DFT results

| Crystal | Space group | Case | Method | Result | experiment |
|---|---|---|---|---|---|
| zinc-blende ZnSe | F-43m | -4.5% biaxial strain in the (001) plane | HSE06@PBE | computed energy gap 2.1 eV | unstrained ZnSe (F-43m): band gap 2.82 eV |
| BaMnSb2 | I4/mmm | +3% (001) biaxial strain | HSE06 | largest on-site spin moment 4.265 μB | BaMnSb2 (I4/mmm): ordered moment 3.95 μB (for Mn, at 4 K, by neutron diffraction, on a single crystal) |
| ThAu2Al2 | P4/nmm | +0.75% (110) biaxial strain | r²SCAN | volume 20 Å3/atom | - |
| GeSiO4 | P-421m | -1% biaxial strain in the (001) plane | rigid-ion Morse (force field) | volume 9 Å3/atom | - |